Calculated properties

Crystal, Symmetry, experiment, Method, Net magnetic moment [μB/atom]
Cd8K16OTe15, Pmc21, -, r2SCAN+rVV10, 0.00
post-perovskite MgGeO3, -, -, r²SCAN, 0.00
Ga12BaO19, P63mc, -, r²SCAN, 0.00
GaMn3C, Cmcm, "GaMn3C (Pm-3m): saturation moment per atom = 0.6622 μB (powder, in a saturating field, 4.2 K, high-field magnetisation)", r²SCAN, 1.68